DFT results

r2SCAN run on Rb2YbPt6 (R-3m) finished: volume = 24 Å3/atom
r²SCAN+U run on MgCdFeO4 (C2/c) finished: volume = 12 Å3/atom
HSEsol run on Li2ZnSiSe4 (I-4) finished: volume = 22 Å3/atom
r2SCAN run on YMoB4 (Cmmm) finished: volume = 11 Å3/atom [measured: YMoB4 (Pbam): volume 10.51 Å³/atom (diffraction)]
r²SCAN+rVV10 run on CsRbPd2F6 (P6_3/mmc) finished: volume = 17 Å3/atom
r2SCAN run on UNi2Si2 (I4/mmm) finished: volume = 15 Å3/atom [measured: volume 15.01 Å³/atom (diffraction)]
r2SCAN run on Li3LaAs2 (P-3m1) finished: volume = 19 Å3/atom
r²SCAN+rVV10 run on ScPaF8 (P422) finished: volume = 12 Å3/atom
r²SCAN+rVV10 run on NaRhZn2P (P4/nmm) finished: volume = 16 Å3/atom
r2SCAN run on CuAl (R3) finished: volume = 13 Å3/atom [measured: CuAl (C2/m): volume 14.03 Å³/atom (diffraction)]
r2SCAN run on CsBaFe4As4 (Cmmm) finished: volume = 23 Å3/atom
r2SCAN run on LaCu4F12 (Immm) finished: volume = 14 Å3/atom
r2SCAN run on SrPt4Ge4 (P42/nmc) finished: volume = 19 Å3/atom
r2SCAN run on ScRu2P2 (I4/mmm) finished: volume = 15 Å3/atom
r2SCAN run on Y3Fe9Co2B4 (P6/mmm) finished: volume = 13 Å3/atom
r²SCAN+D4 run on P3N3Br6 (Cm) finished: volume = 27 Å3/atom [measured: P3N3Br6 (Pnma): volume 26.67 Å³/atom (diffraction)]